DFT results

r2SCAN run on MgO [P42/mnm] finished: computed band gap = 4.28 eV [measured: MgO (rocksalt, Fm-3m): band gap = 7.67 eV (direct)]
HSE03 run on InSe [R3m], sheet, 2 layers finished: computed band gap = 1.63 eV [measured: InSe (R3m): band gap = 1.47 eV (nanostructure, 5 layers, 300 K, Photoluminescence)]
PBE run on (010) Ti2N2O surface [Cmc2_1], 9.1 Å thick layer finished: computed band gap = 1.94 eV
HSEsol run on anti-CdCl2-type Cs2O [R-3m] finished: computed band gap = 1.87 eV [measured: band gap = 1.65 eV (powder, 4.2 K, optical absorption)]
PBEsol run on β-Ge3N4 [P6_3/m] finished: computed band gap = 2.09 eV
HSE06 run on ordered Hf0.5Ti0.5S2 [P2/m], two-dimensional (2D) nanosheet, 3 layers thick finished: computed band gap = 0.98 eV
PBE run on zuktamrurite (FeP2), (010) surface plane, 11.3 Å thick layer (remark: doubtful) finished: computed band gap = 0.17 eV [measured: bulk FeP2 (Pnnm): band gap = 0.37 eV]
PBE+D3(BJ) run on CdI2-type MgBr2 [P-3m1], sheet, 1 layer finished: computed band gap = 4.86 eV [measured: bulk MgBr2 (P-3m1): band gap = 8.2 eV]
GW (G₀W₀@PBE) run on HfZrTi2O8 [Cm] finished: computed band gap = 4.39 eV
HSE06 run on Pb2SnSeTe2 [Imm2], (100) surface, 6.7 Å film (remark: doubtful: the step to a band edge, which was taken from another method's bands, may not hold here) finished: computed band gap = 0.24 eV
HSE06@PBE run on (001) anticotunnite Cs2Se surface, 10.7 Å thick layer finished: computed band gap = 2.31 eV
r²SCAN+rVV10 run on rock-salt PbTe [Fm-3m], (001) surface, 16.4 Å film finished: computed band gap = 1.15 eV [measured: bulk PbTe (cubic, Fm-3m): band gap = 0.31 eV (298 K)]
PBE+D3(BJ) run on trigonal Te [P3_121] (remark: doubtful: so small a gap may close between the k-points) finished: computed band gap = 0.04 eV [measured: band gap = 0.33 eV (hexagonal)]
HSE06@PBE run on (010) ordered Sn0.5Ge0.5O2 surface [P2_12_12], 7.7 Å thick layer finished: computed band gap = 2.84 eV
HSE06@PBE run on Cd3Br4Cl2 [P-1] finished: computed band gap = 3.98 eV
LDA run on (0001) Tl3Pb surface [P6_3/mmc], 5.6 Å thick layer finished: computed band gap = 0.00 eV
GW (G₀W₀@LDA) run on CsSrI3 [P1] finished: computed band gap = 5.39 eV
PBEsol run on TiReSi, (10-10) film, about 8 Å thick (on the ordered crystal's own axes), with Mo for the outermost Re finished: computed band gap = 0.00 eV
PBEsol run on (11-20) InGaAl2P4 surface [R3m], 3.9 Å thick layer finished: computed band gap = 1.98 eV
HSE06+D3(BJ)-ATM run on Cs2TiBrI4Cl [Cm] finished: computed band gap = 1.52 eV
PBEsol run on (100) SnSi2 surface [Imma], H-terminated 6.1 Å slab finished: computed band gap = 0.88 eV
r2SCAN run on (001) ST12 Ge surface, H-terminated 5.3 Å slab finished: computed band gap = 2.15 eV
LDA run on YScInN3, (010)-cut slab, approximately 7 Å thick, indexed in the ordered unit cell, with Bi on the outermost Y sites finished: computed band gap = 0.59 eV
AM05 run on Al5P2As3 [R3m], (11-20) surface, 8.0 Å film finished: computed band gap = 1.21 eV
PBEsol run on (001) Ga2Al2SiO8 surface [C2/m], 14.9 Å thick layer finished: computed band gap = 1.80 eV
r²SCAN+rVV10 run on ordered Sn0.5Ge0.5Se [Pmn2_1] finished: computed band gap = 0.62 eV
LDA run on SnS2 [Fd-3m] finished: computed band gap = 0.91 eV [measured: SnS2 (P-3m1): band gap = 2.28 eV (single crystal, p-type, halogen-free vapor transport, 5% excess sulfur)]
HSE06 run on CsCl-type CsH finished: computed band gap = 3.54 eV [measured: CsH (Fm-3m): band gap = 4.4 eV (at zero pressure)]
PBEsol run on (11-20) ordered Mg0.5Zn0.5Te surface [P3m1], 6.6 Å thick layer finished: computed band gap = 2.20 eV
PBEsol run on Ga4P3N [P3m1] finished: computed band gap = 0.00 eV
PBEsol run on CsMgBr3 [R-3m] finished: computed band gap = 3.70 eV
HSE06 run on alpha-TiNBr, two-dimensional (2D) nanosheet, 2 layers thick finished: computed band gap = 1.61 eV